First-principles data

In experiments on WSSe (R3m), the optical gap is 1.77 eV (film, 1 layer, 295 K, micro-photoluminescence peak). At the PBE0@PBE level, WSSe (space group R3m) shows a theoretical electronic band gap of 1.91 eV.
Measurements on V (Im-3m) at ambient pressure find a volume of 13.85 Å³/atom (diffraction). According to RPBE, bcc vanadium (P = 6 GPa) has a volume of 13.5 Å^3/atom.
At the DFT-PBE level, rhombohedral GeHfCSn (space group R3m) shows a N(E) within ~0.2 eV of EF of 0.383 states/eV per atom and a mean carrier speed at the Fermi energy of 7.182 10⁵ m/s.
At the DFT-PBE level, a nanosheet of VHfSe2Te2 (uniaxial strain of -1% parallel to the shortest primitive vector) (remark: doubtful) shows a WF of 5.15 eV.
According to DFT (LDA), IrAl (space group Pm-3m) (on the lattice of NiAl) has a N(E) within ~0.2 eV of EF of 0.205 states/eV per atom and a mean carrier speed at the Fermi energy of 5.448 10⁵ m/s.
At the SevenNet-0 (machine-learned potential) level, tetragonal ZrTiCN (space group P4/mmm) (uniaxial strain ∥ [100]: -1.5%) (remark: without LO-TO splitting) shows a highest Γ-point phonon frequency of 522 cm⁻¹.
According to DFT (r2SCAN), orthorhombic ordered Cd0.25Zn0.75O (space group Amm2) has an electron band mass of 0.15 m₀.
At the PW91 level, orthorhombic GeZrO4 (space group Cmmm) shows a formation energy from the elements of -2.44 eV/atom.
According to HSE06@PBE, monoclinic zirconium(IV) sulfide (space group P21/c) has a theoretical lowest direct bandgap of 1.935 eV.
When unstrained BiFeO3 (rhombohedral R3c) is measured, the density is 8.33 g/cm³ (powder, X-ray density, XRD Rietveld). According to rev-vdW-DF2, tetragonal BFO (space group P4mm) (under biaxial strain of +2% in the (001) plane) has an a-axis length of 3.789 angstrom, a c lattice constant of 4.617 angstrom, a ρ of 7.838 g/cc, an average nearest-neighbor distance ⟨dNN⟩ of 2.002 angstrom, a shortest Fe–X distance (X in the first shell) of 1.847 angstrom and a distance from iron to the furthest atom in its first coordination sphere of 1.988 angstrom.
At the DFT (r2SCAN) level, monoclinic Sn3GeSi2N8 (space group Pm) (under biaxial strain of +1.5% in the (100) plane) shows an a-axis length of 8.104 angstrom, a lattice parameter b of 3.222 angstrom, a c lattice constant of 8.468 angstrom, a ρ of 5.156 g/cc, an average nearest-neighbor distance ⟨dNN⟩ of 1.847 angstrom and a shortest Ge–X distance (X in the first shell) of 1.833 angstrom.
At the PBE+D3(BJ) level, hexagonal ordered In0.5Ga0.5S (space group P-6m2) shows an incompressibility of 32 GPa.
According to hybrid DFT (HSE06), NiF2 (space group P42/mnm) (on the lattice of VF2) has a net magnetization of 0.67 μB/atom.
At the DFT-PBEsol level, Al5BN6 (space group R3) shows an electron band mass of 0.35 m₀.
According to DFT-PBEsol, HgZn2O3 (space group R3) (+3.6% biaxial strain in the (0001) plane, other dimensions held) has an average nearest-neighbor distance ⟨dNN⟩ of 2.050 angstrom, a shortest Hg–X distance (X in the first shell) of 2.244 angstrom and a distance from mercury to the furthest atom in its first coordination sphere of 2.322 angstrom.
According to DFT (r2SCAN), orthorhombic AlTlPAs (space group Pmm2) has a volume of 24.9 Å^3/atom.